Simulation summary

According to r²SCAN, CoF2 [Pa-3] has a mean atomic volume of 10.6 Å3/atom. In experiments on CoF2 (P42/mnm), the volume is 11.69 Å³/atom (diffraction).
According to r²SCAN, the chalcopyrite GaAlAs2(211) surface has a surface energy σ of 0.93 J/m^2.
According to r2SCAN+rVV10, the tetragonal magnesium aluminum telluride MgAl2Te4(001) surface [I-42m] (terminated at a different atomic plane) (remark: may be polar) has a surface energy σ of 0.75 J/m^2.
According to HSE, Cu9Cd3SnSb3S13 [R3c] has a formation enthalpy of -0.43 eV per atom.
According to r²SCAN, rhombohedral lutetium vanadium selenide LuVSe2 [R-3m] has a formation enthalpy of -1.33 eV per atom.
At the r²SCAN level, tetragonal CsZr4O4(AsO4)3 [P-42m] (temperature: 300) shows a largest eigenvalue of κ_lat (r2SCAN, phonon BTE, T = 300 K) of 1.53 W/(m K), a direction-averaged phonon thermal conductivity of the isotopically pure crystal at 300 K from the Boltzmann transport equation with r2SCAN of 1.53 W/(m K), a Γ_4ph/Γ_total of heat-carrying phonons at 300 K (r2SCAN, BTE) of 24.8 %, a κ-weighted median phonon MFP (r2SCAN, BTE, 300 K) of 15.8 nm, a r2SCAN-BTE κl ∥ a at 300 K of 1.53 W/(m K) and a phonon thermal conductivity along b at 300 K from r²SCAN Boltzmann transport calculations of 1.53 W/(m K).
At the r²SCAN level, tetragonal barium lanthanum manganese nitride BaLa2MnN5 [I4/mcm] shows a G-modulus of 63 GPa and a Young modulus of 161 GPa.
According to HSE, tetragonal bismuth sesquioxide (Bi2O3) [P-421c] has a calculated direct gap Eg^dir of 2.68 eV. As measured, it has a band gap of 2.58 eV (β, tetragonal).
According to r2SCAN+rVV10, cubic copper tin sulfide CuSn2S4 [Fd-3m] has a reflectivity difference ΔR between polarisations at λ = 555 nm of 0 points.
At the Boltzmann equation in PET-OMat, on a structure that the potential relaxed and DFT didn't level, monoclinic sodium iron tin oxide NaFeSnO4 [P2/m] (temperature: 300) shows an average phonon thermal conductivity at 300 K from Boltzmann transport with an ML potential of 4.17 W/(m K), a κL along the highest-κL direction (BTE, MLIP, 300 K) of 6.48 W/(m K), a phonon thermal conductivity κph in the direction where it is lowest, from the Boltzmann equation with an ML potential at 300 K of 1.32 W/(m K), a κL,max/κL,min at 300 K (MLIP, BTE) of 4.92, a κL,avg (300 K, isotopically pure, BTE, MLIP) of 4.19 W/(m K) and a phonon ⟨Γ/ω⟩ at 300 K (MLIP, BTE) of 5.80 %.
At the r²SCAN level, the orthorhombic hafnium vanadium tungsten oxide Hf2V2WO12(010) surface [Pbcn] shows a surface energy σ of 0.81 J/m^2.
At the r²SCAN level, cubic lithium thallium magnesium oxide LiTlMg6O8 [Fm-3m] shows a formation enthalpy of -2.50 eV per atom.
At the r²SCAN level, cubic manganese cobalt nickel silicide MnCoNiSi [F-43m] shows a formation enthalpy of -0.46 eV per atom.
At the r2SCAN+rVV10 level, the (10-10) surface of Sn4O3S [R3] shows a surface energy σ of 0.46 J/m^2.
At the r2SCAN+U level, tetragonal rhodium orthovanadate (RhVO4) [I41md] shows a formation enthalpy of -1.76 eV per atom.
According to HSE06+D3, tetragonal tin(II) fluoroborate (Sn(BF4)2) [I4/m] has a calculated direct gap Eg^dir of 7.32 eV, a ρ_calc of 2.82 g/cm^3 and an E_compound − E_competing phases of 6 meV atom⁻¹.
According to Boltzmann equation in PET-OMat, on a structure that the potential relaxed and DFT didn't, CuBeO2 [P-4m2] (temperature: 300) has an average phonon thermal conductivity at 300 K from Boltzmann transport with an ML potential of 30.58 W/(m K), a κL along the highest-κL direction (BTE, MLIP, 300 K) of 36.58 W/(m K), a phonon thermal conductivity κph in the direction where it is lowest, from the Boltzmann equation with an ML potential at 300 K of 18.58 W/(m K), a κL,max/κL,min at 300 K (MLIP, BTE) of 1.97, a κL,avg (300 K, isotopically pure, BTE, MLIP) of 31.36 W/(m K) and a phonon ⟨Γ/ω⟩ at 300 K (MLIP, BTE) of 0.80 %.
At the r²SCAN level, cubic RbBa3Ca12Nb16O48 [Fm-3] shows a ρ_calc of 5.31 g/cm^3, an E_compound − E_competing phases of 55 meV atom⁻¹, a cohesive energy of 6.43 eV per atom and a DOS at EF of 0.29 per eV per atom.
At the r²SCAN level, the tetragonal manganese iron arsenide Mn5FeAs4(102) surface [P-4m2] shows a surface energy σ of 0.63 J/m^2.
At the G0W0@r2SCAN, before the exciton level, triclinic GeTe2S8O18F6 [P-1] shows a calculated G₀W₀ quasiparticle gap (excitonic effects neglected) of 3.86 eV.
According to r2SCAN+rVV10, the (211) surface of SnTe3O8 [Ia-3] has a surface energy σ of 1.05 J/m^2.
According to r²SCAN, the titanium(IV) oxide-II(120) surface [Pbcn] has a surface energy σ of 1.17 J/m^2. When TiO2 (rutile, P42/mnm) is measured, the mean surface energy is 2.2 J/m² (calorimetry).
At the r2SCAN+rVV10 level, hexagonal boron nitride (BN) [P63/mmc] shows a magnetic moment of 0.00 μB per atom.
According to HSE, TaIrGe [F-43m] has a HSE06 minimum same-k energy spacing from the lowest conduction band to the next near the conduction band minimum (up to 5 eV) of 0.95 eV.